We ran hybrid DFT (HSE06) on MnTi3Se6 (#148) and found that its theoretical band gap is 0.49 eV. When LiGaS2 (Pna21) is calculated with hybrid DFT (HSE06), the theoretical band gap is 4.25 eV. As measured, it has a band gap of 4.15 eV (orthorhombic Pna21, single crystal, optical absorption). We ran G0W0 with spin-orbit coupling on cubic BaZrO3 (#221) and found that its theoretical band gap is 5.15 eV. Experimentally, it has a band gap of 5.3 eV (cubic perovskite). We ran DFT (r2SCAN) on Al(IO3)3 (P63) and found that its theoretical band gap is 4.00 eV. We ran hybrid DFT (HSE06) on LiNi2O4 (#74) and found that its theoretical band gap is 1.84 eV. When Sr2NI (R-3m) is calculated with hybrid DFT (HSE06), the theoretical band gap is 2.77 eV. We ran hybrid DFT (HSE06) on YInTe3 (#36) and found that its theoretical band gap is 1.44 eV. We ran hybrid DFT (HSE06) on Eu2MgH6 (P-3m1) and found that its theoretical band gap is 1.79 eV.